Simulation summary

When Ag2BaS2 (P-3m1) is measured, the volume is 23.97 Å³/atom (diffraction). Within GGA-PBE, Ag2BaS2 (P-3m1, #164) is found to have a volume of 24 Å³ per atom.